First-principles data

[r2SCAN meta-GGA] Ca2P2O7·2H2O [P-1]: average volume per atom = 11.0 Å3/atom [experiment: volume 11.17 Å³/atom (diffraction)]
[r2SCAN meta-GGA] Pd8ZnSi2 [C2/m]: average volume per atom = 14.6 Å3/atom